We ran PET-OMAD-S (machine-learned potential) on the (100) surface of CdSb2 (Pna21) (11.3 Å film) and found that its surface energy σ is 0.2 J/m².
We ran MACE-MPA-0 (machine-learned potential) on Ruddlesden-Popper Ba₂ZrO₄ and found that its E_f is -3.2 eV atom⁻¹.
We ran PW91 on a neutral missing boron atom in tetragonal LaB₄C₂ (P4/mmm) (28-atom host supercell) and found that its mean density of states in a window of roughly ±0.4 eV centred on E_F is 0.254 states/eV per atom.
We ran rev-vdW-DF2 on a bismuth substitutional on tungsten in hexagonal TiW₂CN₂ (P6̄m2) (substituted fraction x = 1/8) and found that its mean density of states in a window of roughly ±0.4 eV centred on E_F is 0.341 states/eV per atom.
When a tungsten substitutional on osmium in double perovskite Ba₂LiOsO₆ (substituted fraction x = 1/4) is calculated with DFT (LDA) (remark: doubtful), the mean density of states in a window of roughly ±0.4 eV centred on E_F is 0.237 states/eV per atom.
We ran rev-vdW-DF2 on the (010) surface of CoNiGe2 (Pmc21) (6.0 Å film) and found that its mean density of states in a window of roughly ±0.2 eV centred on E_F is 0.483 states/eV per atom.
We ran DFT (LDA) on hexagonal VSSe (P6₃mc) and found that its mean density of states in a window of roughly ±0.2 eV centred on E_F is 0.786 states/eV per atom, its near-E_F spin polarization is -16.59 % and its largest single-site spin moment (m_max) is 0.506 Bohr magnetons.
When the (001) surface of epsilon-FeSi (P213) (4.4 Å film) is calculated with DFT-HSE06 (remark: doubtful), the ionization energy is 4.8 eV.
When a (1 1 0)-oriented tetragonal CsRbCl₂ surface (P4/mmm) (13.5-Å-thick slab) is calculated with DFT-r2SCAN, the electron affinity χ is 0.7 eV.
When trigonal MoP (P3m1) is calculated with DFT-r2SCAN, the mean density of states in a window of roughly ±0.4 eV centred on E_F is 0.374 states/eV per atom.
When hexagonal LaCrGe₃ (P6₃/mmc) is calculated with DFT-PBE, the lattice parameter a is 6.214 angstrom and the lattice constant c is 5.755 angstrom. Measurements on it find a = 6.176, c = 5.745 Å (295 K, neutron powder diffraction).
We ran DFT-PBE on orthorhombic YVSi₂ (Pmc2₁) and found that its E_f is -0.4 eV atom⁻¹.
We ran DFT-PBE on neutral antisite aluminum on the molybdenum sublattice in rhombohedral NbMoAl₁₀ (R3̄) (48-site supercell, all Δμ = 0 relative to the elemental phases) and found that its formation energy E_f is 2.3 eV.
When a (0 0 1)-oriented orthorhombic ZrSi₂ surface (Cmcm) (7.3-Å-thick slab) is calculated with DFT-PBEsol, the electron work function is 4.3 eV. In the lab, ZrSi2 (Cmcm) shows a work function of 3.95 eV.
We ran PW91 on monoclinic Zn₄TeSSe₂ (Pm) and found that its E_f is -0.6 eV atom⁻¹.
When a (0 1 0)-oriented α-SnS surface (6.0-Å-thick slab) is calculated with DFT-HSE06, the ionization energy is 5.5 eV. Measurements on SnS (Pnma) find an ionisation energy of 4.71 eV (single crystal, 300 K, XPS).
We ran DFT-PBE on the (11-20) surface of NiFe (P-6m2) (7.4 Å film) and found that its mean density of states in a window of roughly ±0.2 eV centred on E_F is 1.013 states/eV per atom and its largest single-site spin moment (m_max) is 3.046 Bohr magnetons.
We ran WC on a selenium substitutional on arsenic in trigonal In₃AsSb₂ (P3̄m1) (substituted fraction x = 1/4) (remark: doubtful) and found that its mean density of states in a window of roughly ±0.4 eV centred on E_F is 0.455 states/eV per atom.
When a (112̄0)-oriented rhombohedral GeS surface (R3m) (22.6-Å-thick slab) is calculated with DFT-HSE06, the calculated band-gap energy is 0.9 eV. In the lab, bulk GeS (Pnma) shows a band gap of 1.6 eV.
When orthorhombic Y₄S₅O (P2₁2₁2) is calculated with DFT (LDA), the effective mass of electrons is 2.12 m₀.
When cubic InTiF₄ (P4̄3m) is calculated with DFT-PBEsol, the V/N is 22 A^3/atom.
When a scandium substitutional on molybdenum (site 2 of 4) in monoclinic Mo₄Se₃S₅ (Cm) (25% Sc substitution) is calculated with rSCAN, the cell spin magnetic moment is 1.064 Bohr magnetons and the largest single-site spin moment (m_max) is 0.672 Bohr magnetons.
When monoclinic Fe₆Co₄NiPt (C2/m) is calculated with DFT-PBEsol (remark: doubtful: the cell and its end members may not have kept one structure), the mixing enthalpy with respect to Cmmm Fe₃Co₂Ni and Cmmm Fe₃Co₂Pt is 12.01 meV/atom.
We ran PBE+D3(BJ) on a 2D form of monoclinic NbMo₂ReS₈ (Pm) (1 ML) and found that its cleavage energy is 0.5 J/m².
When Lu2GeSiO7 (Cm) is calculated with DFT-HSE06, the calculated band-gap energy is 6.1 eV.
When monoclinic GaAl₃PAs₃ (Cm) is calculated with WC, the calculated minimum direct band gap is 1.472 eV.
We ran DFT-PBE on the (100) surface of MoP2 (C2/m) (11.1 Å film) and found that its mean density of states in a window of roughly ±0.2 eV centred on E_F is 0.378 states/eV per atom.
We ran DFT-PBEsol on the (1 1 0) surface of galena (PbS) (Fm3̄m) (18.8-Å-thick slab) and found that its mean NN distance is 2.836 angstrom, its separation of the film's two opposite outermost atomic planes is 16.53 angstrom and its shortest interatomic distance is 2.764 angstrom.
When monoclinic Al₃GaAs₂Sb₂ (Pm) is calculated with PET-MAD-S 1.6 (machine-learned potential), the V/N is 26 A^3/atom.
When zinc blende ZnS (F4̄3m) is calculated with Stillinger-Weber (force field), the incompressibility is 79 GPa. Experiment gives ZnS (F-43m) a bulk modulus of 77.1 GPa (cubic).
We ran DFT-r2SCAN on a neutral Ge vacancy (site 2 of 3) in Si5C2Ge3 (Cm) (30-atom cell, from the pure elements) and found that its formation energy E_f is 2.2 eV.
When monoclinic TiSiN₂O (Cm) is calculated with SevenNet-0 (machine-learned potential), the Hill shear modulus is 58.31 GPa, the polycrystalline Young's modulus (Hill) is 150.8 GPa, the ω_max(Γ) of the simulation cell is 997.1 cm⁻¹, the ν_VRH is 0.293, the v_L (polycrystal) is 8.189 km/s and the shear sound speed (polycrystalline) is 4.431 km/s.